Pd5SnSi (P4/mmm): calculated and measured properties

Lattice constant a. Calculations give 3.974 Å with r2SCAN. Measurements give 3.95 Å (cell quoted from ICSD entry 649621).

Lattice constant c. Calculations give 6.937 Å with r2SCAN. Measurements give 6.959 Å (cell quoted from ICSD entry 649621).